DFT results

crystal; space group; case; functional; remark; calculated largest E_g near the Fermi energy [eV]; calculated E_LUMO − E_HOMO [eV]; experimental value
cubic ordered K0.25Na0.75I; Pm-3m; S-on-I substitution (SI) (next to 6 Na), 1-in-16 replacement; HSE06+D3(BJ); doubtful: differences from other cells or methods may come from unequal k-meshes, smearings or other settings; 3.036; 1.411; -
Rb2Zr3OF12; R-3m; -; GGA-PBEsol; -; 5.691; 5.691; -
hexagonal lithium iodide; -; Cl-on-I substitution (ClI), 1-in-18 replacement; B3LYP; -; 5.804; 5.804; LiI (P63mc): optical gap 6.12 eV (film, exciton spectrum)
rhombohedral GaSc3O6; R-3; Zr-on-Sc substitution (ZrSc) (site 1 of 2), 1-in-12 replacement; GGA-PBE; -; 4.111; 0.000; -